Computed values

Calculations on Cs2Zn2SbP in P-6m2 with PBEsol yield a bulk modulus B_0 of 31 GPa.
Calculations on RaO in F-43m with GAM yield a bulk modulus B_0 of 42 GPa.
Calculations on La6In2N in Fm-3m with PBEsol yield a bulk modulus B_0 of 43 GPa.
With HSE06, we obtain for NaCrS2 in P-3m1 (on the lattice of NaRhS2) a bulk modulus B_0 of 70 GPa.
With PBEsol, we obtain for Be3HgSe4 in P-43m a bulk modulus B_0 of 71 GPa.
With MACE-MPA-0 (machine-learned potential), we obtain for Ca2RuSbO6 in C2/m a bulk modulus B_0 of 145 GPa.
Calculations on Ni9ZnSb2 in I4/mmm (I4/mmm configuration, 67% heteroatomic pairs) with PET-OMat-S (machine-learned potential) yield a bulk modulus B_0 of 170 GPa.
Calculations on Ca3Al3Ge2NbO14 in P321 (constrained to the Ca3Al3Si2NbO14 lattice) with MACE-MPA-0 (machine-learned potential) yield a bulk modulus B_0 of 113 GPa.
With SevenNet-0 (machine-learned potential), we obtain for CuHgF5 in C2/m a bulk modulus B_0 of 38 GPa.
With PBEsol, we obtain for Y4PdAu2Zn in R-3m a bulk modulus B_0 of 90 GPa.
Calculations on Be2Si2P3Sb in C2 with PBEsol yield a bulk modulus B_0 of 87 GPa.
With WC, we obtain for YAgCuPb in F-43m a bulk modulus B_0 of 88 GPa.
Calculations on Li2CdGeSe3Te in Cm with MACE-MPA-0 (machine-learned potential) yield a bulk modulus B_0 of 27 GPa.
Calculations on SrHg2P2 in P-3m1 with PBEsol yield a bulk modulus B_0 of 60 GPa.
Calculations on 1T-TiSe2 (at 0.5 gigapascals) with rVV10 yield a bulk modulus B_0 of 43 GPa.
With r2SCAN, we obtain for BaRu2BiP in I4mm a bulk modulus B_0 of 70 GPa.
With r2SCAN, we obtain for Hf3Ti3CoSeS in P-6 a bulk modulus B_0 of 152 GPa.
With PBEsol, we obtain for CdHgSSe in P3m1 a bulk modulus B_0 of 55 GPa.
With PET-OMat-S (machine-learned potential), we obtain for Ca2Fe2N3 in C2/m a bulk modulus B_0 of 94 GPa.
With PBEsol, we obtain for Ge6SnSSe6 in R3m (remark: doubtful: it relaxed to a cell whose proportions differ from the given one's by over 8%) a bulk modulus B_0 of 49 GPa.
Calculations on Sn4As3P in Pm-3m with PET-OMat-S (machine-learned potential) yield a bulk modulus B_0 of 67 GPa.
With PET-OMAD-S+D3(BJ) (machine-learned potential), we obtain for C14H8S2 in P21/c a bulk modulus B_0 of 12 GPa.
With r2SCAN, we obtain for MoCoSi in P4/nmm a bulk modulus B_0 of 255 GPa.
With SevenNet-0 (machine-learned potential), we obtain for Ni5Ag2Sn in I4/mmm a bulk modulus B_0 of 134 GPa.
With PBEsol, we obtain for fcc Ir a bulk modulus B_0 of 389 GPa. Measurements on Ir (Fm-3m) find a bulk modulus of 341 GPa (fcc, powder, 300 K, XRD in diamond-anvil cell).
With SevenNet-0 (machine-learned potential), we obtain for InGa3Al4N2As6 in Cm a bulk modulus B_0 of 57 GPa.
With PET-OMat-S (machine-learned potential), we obtain for LaPt4NiGa2 in R-3m a bulk modulus B_0 of 131 GPa.
With SevenNet-0 (machine-learned potential), we obtain for MnPtCoAl in F-43m a bulk modulus B_0 of 182 GPa.
With MACE-MPA-0 (machine-learned potential), we obtain for Hf3AuCu2Zn3 in P-62m (remark: doubtful: it relaxed to a cell whose proportions differ from the given one's by over 8%) a bulk modulus B_0 of 123 GPa.
With EAM (force field), we obtain for Fe2Pt3Pd7 in C2/m (constrained to the Fe2Pt3Ni7 lattice) a bulk modulus B_0 of 489 GPa.
Calculations on Hf3Zr2In3 in Immm (on the lattice of Hf3Ti2In3) with PBEsol yield a bulk modulus B_0 of 142 GPa.
With PET-OMat-S (machine-learned potential), we obtain for Co5Ni4 in I4/mmm a bulk modulus B_0 of 181 GPa.